Simulation summary

We ran DFT-LDA on a Ta4C2N(11-20) slab [R-3m, no. 166] (6.2 Å slab) and found that its density of states within about 0.2 eV of the Fermi level is 0.677 states/eV per atom.
When the (100) surface of TiIn2 [Cmmm] (8.5 Å film) is calculated with BEEF-vdW, the density of states within about 0.2 eV of the Fermi level is 0.918 states/eV per atom.
We ran hybrid DFT (HSE06) on a EuPtGe(001) slab [P213, no. 198] (9.7 Å slab) and found that its density of states within about 0.2 eV of the Fermi level is 0.339 states/eV per atom, its spin polarisation near the Fermi level is 15.66 % and its largest spin moment on one atom is 6.970 μB.
When a sheet of SnGeSe3 [P-31m] (2 layers) is calculated with vdW-DF3-opt2, the density of states within about 0.2 eV of the Fermi level is 0.458 states/eV per atom.
We ran DFT (PBEsol) on a PdFeOTe(100) slab [P4/nmm, no. 129] (7.7 Å slab) and found that its density of states within about 0.2 eV of the Fermi level is 0.706 states/eV per atom, its spin polarisation near the Fermi level is -42.30 % and its largest spin moment on one atom is 2.845 μB.
We ran HISS on the (100) surface of SrLa7 [Immm] (9.2 Å film) and found that its density of states within about 0.2 eV of the Fermi level is 1.216 states/eV per atom.
When a Mg4Pt2Ag(10-11) slab [R-3m, no. 166] (11.5 Å slab) is calculated with HSEsol (remark: doubtful), the density of states within about 0.2 eV of the Fermi level is 0.308 states/eV per atom.
When HfTa4C5 [I4/mmm] is calculated with DFT (PBEsol), the density of states within about 0.2 eV of the Fermi level is 0.295 states/eV per atom, the shear modulus (Hill average) is 225.8 GPa, the Young's modulus (Hill average) is 550.6 GPa, the elastic constant C11 is 610.5 GPa, the elastic constant C12 is 239.0 GPa and the elastic constant C13 is 125.5 GPa. Experiment gives Ta0.8Hf0.2C (alloy, Fm-3m) a Young's modulus of 484 GPa (nanoindentation).